DFT results

Compound & Symmetry & Case & Functional & Remark & Result & experimental value \\
\hline
Au$_2$Na$_4$PSb & Amm2 & - & HSE12s & - & volume 24 Å³ per atom & - \\
AlIn$_3$P$_3$As & Cm & - & HSE06 & - & calculated band gap 1.5 eV & - \\
V$_2$Ta$_2$Si$_4$SbP$_3$ & I4mm & - & HISS & - & calculated band gap 0.0 eV & - \\
Zr$_2$Li$_3$NaSe$_6$ & C2 & - & r2SCAN & - & average ε$_∞$ 7.303; static refractive index n(0) averaged over directions 2.702 & - \\
Si$_3$GeSn$_2$ & I-4m2 & +1% biaxial strain in the (001) plane & HSE06 & - & calculated band gap 0.7 eV & - \\
Sn2Sc2Te5 & P-3m1 & - & LDA & - & volume 29 Å³ per atom & - \\
HfTiCu & P4/mmm & - & r2SCAN & - & 300 K lattice-scattering resistivity in the basal plane 38.52 μΩ-cm; c-axis electron-phonon resistivity at 300 K 64.45 μΩ-cm; λ$_e$-ph 0.367; electron MFP at 300 K 5.076 nm & - \\
YCuGe & P63mc & on the lattice of YAuGe & MACE-MPA-0 (machine-learned potential) & without LO-TO splitting & highest-frequency Γ mode without LO–TO splitting 170 cm⁻¹ & - \\
1T-VS2 & P-3m1 & +1.12% shear strain between [11-20] and [0001] & optB86b-vdW & - & density of states within about 0.2 eV of the Fermi energy 0.621 states/eV per atom; mean carrier speed at the Fermi energy 2.902 10⁵ m/s; DOS spin polarization near E$_F$ 6.30 %; largest single-site spin moment (m$_{max}$) 0.556 μ_B & - \\
normal spinel Al$_2$MgO$_4$ & - & - & PBEsol & - & volume 10 Å³ per atom & volume 9.45 Å³/atom (diffraction) \\
Ag$_3$Cu$_2$La & P6/mmm & - & r2SCAN & - & density 8.591 g cm⁻³; mean nearest-neighbour distance 2.769 angstrom; a-axis lattice constant 5.514 angstrom; lattice constant c 4.328 angstrom; average distance from the Cu site to its 12 nearest neighbors 2.935 angstrom & - \\
In4Bi & P-3m1 & - & WC & - & calculated band gap 0.0 eV & - \\
In$_2$TaTi$_3$ & P4/mmm & - & LDA (VWN) & - & density of states within about 0.2 eV of the Fermi energy 0.750 states/eV per atom & - \\
ZnNaCs$_2$F$_6$ & Fm-3m & - & PBEsol & without LO-TO splitting & highest-frequency Γ mode without LO–TO splitting 400 cm⁻¹ & - \\
NaC2O2 & C2/m & - & PBEsol & - & softest optical mode frequency at q = 0 (negative if unstable) 82.44 cm⁻¹; average ε$_∞$ 2.651; static refractive index n(0) averaged over directions 1.628 & - \\
GaLiNa$_2$I$_4$ & I4/mmm & - & PBEsol & - & bulk modulus 19 GPa & - \\